Computed values

SiSe<sub>2</sub> in P2<sub>1</sub>/c, substitutional Cl on the Se site (site 1 of 4), Cl doping level: 6.25%
functional: r2SCAN+D3(BJ)
a: 6.306 angstrom
cell parameter along the b axis: 17.32 angstrom
c lattice constant: 6.212 angstrom
doped-site bond distance d<sub>avg</sub>, averaged over the 2 nearest neighbours: 2.632 angstrom
ΔV<sub>atom</sub>/V<sub>atom</sub>: 2.033 %

InP, thin (110)-oriented layer, with a thickness of about 8 Å
functional: PBEsol
a: 4.153 angstrom
cell parameter along the b axis: 5.874 angstrom
⟨d<sub>NN</sub>⟩: 2.522 angstrom
vertical height h between the lowest and highest atoms: 6.736 angstrom

ordered Sc<sub>0.25</sub>In<sub>0.75</sub>N in Pm
functional: r2SCAN
a: 5.648 angstrom
cell parameter along the b axis: 3.547 angstrom
c lattice constant: 6.127 angstrom

wurtzite GaN, substitutional Cd on the Ga site, substitution level 1/18
functional: PBEsol
a: 3.200 angstrom
c lattice constant: 5.233 angstrom
doped-site bond distance d<sub>avg</sub>, averaged over the 4 nearest neighbours: 2.170 angstrom
ΔV<sub>atom</sub>/V<sub>atom</sub>: 1.966 %

NaInS<sub>2</sub> in R-3m
functional: PBEsol
a: 3.800 angstrom
c lattice constant: 19.89 angstrom
density: 4.044 g/cm^3
⟨d<sub>NN</sub>⟩: 2.694 angstrom
mean interatomic distance between sodium and its 6 nearest neighbouring atoms: 2.875 angstrom
measured: a = 3.803, c = 19.89 Å (α-NaFeO2 type, X-ray diffraction)

CdZn<sub>3</sub>S<sub>3</sub>Se in R3m, substitutional Sb on the Cd site, substitution level 1/4
functional: PBEsol
a: 7.906 angstrom
c lattice constant: 9.568 angstrom
doped-site bond distance d<sub>avg</sub>, averaged over the 4 nearest neighbours: 2.730 angstrom
ΔV<sub>atom</sub>/V<sub>atom</sub>: 1.276 %

CuPt-ordered In<sub>0.5</sub>Al<sub>0.5</sub>P in R3m
functional: PBE
a: 4.050 angstrom
c lattice constant: 19.89 angstrom

ordered CdS<sub>0.5</sub>Se<sub>0.5</sub> in P-4m2
functional: PBE
a: 4.291 angstrom
c lattice constant: 6.069 angstrom

ordered Hf<sub>0.5</sub>Zr<sub>0.5</sub>O<sub>2</sub> in Pc
functional: PBEsol
a: 5.048 angstrom
cell parameter along the b axis: 5.026 angstrom
c lattice constant: 5.231 angstrom

GeSiN<sub>2</sub>O in Cc, substitutional Br on the O site, substitution level 1/6
functional: PBEsol
a: 9.458 angstrom
cell parameter along the b axis: 5.681 angstrom
c lattice constant: 5.010 angstrom
doped-site bond distance d<sub>avg</sub>, averaged over the 2 nearest neighbours: 2.497 angstrom
ΔV<sub>atom</sub>/V<sub>atom</sub>: 3.317 %

PdPb<sub>2</sub> in I4/mcm, substitutional Ag on the Pd site, substitution level 1/8
functional: PBE
a: 7.062 angstrom
c lattice constant: 5.932 angstrom
doped-site bond distance d<sub>avg</sub>, averaged over the 10 nearest neighbours: 3.067 angstrom
ΔV<sub>atom</sub>/V<sub>atom</sub>: 1.335 %

In2NP in R3m
functional: PBE
a: 3.875 angstrom
c lattice constant: 38.52 angstrom

AlN in R3m, substitutional Si on the Al site, +2.25% (111) epitaxial strain, dopant fraction 1/16
functional: PBEsol
a: 3.165 angstrom
c lattice constant: 7.478 angstrom
doped-site bond distance d<sub>avg</sub>, averaged over the 4 nearest neighbours: 1.803 angstrom
ΔV<sub>atom</sub>/V<sub>atom</sub>: -0.562 %

Zr<sub>8</sub>CN<sub>7</sub> in C2/m
functional: PBE
a: 21.37 angstrom
cell parameter along the b axis: 3.259 angstrom
c lattice constant: 5.649 angstrom
interaxial angle β in the conventional cell: 95.06 deg

Ag<sub>2</sub>NiSn in P4/nmm, substitutional Cd on the Ag site (13-fold site), Cd doping level: 6.25%
functional: r2SCAN
a: 4.259 angstrom
c lattice constant: 7.377 angstrom
doped-site bond distance d<sub>avg</sub>, averaged over the 13 nearest neighbours: 2.929 angstrom
ΔV<sub>atom</sub>/V<sub>atom</sub>: 0.712 %

CuBiSCl<sub>2</sub> in Cmcm
functional: PBE+D3(BJ)
a: 4.015 angstrom
cell parameter along the b axis: 12.50 angstrom
c lattice constant: 8.444 angstrom
measured: a = 3.978, b = 12.763, c = 8.604 Å (orthorhombic Cmcm, precession-assisted 3D electron diffraction, on the paper's own axes)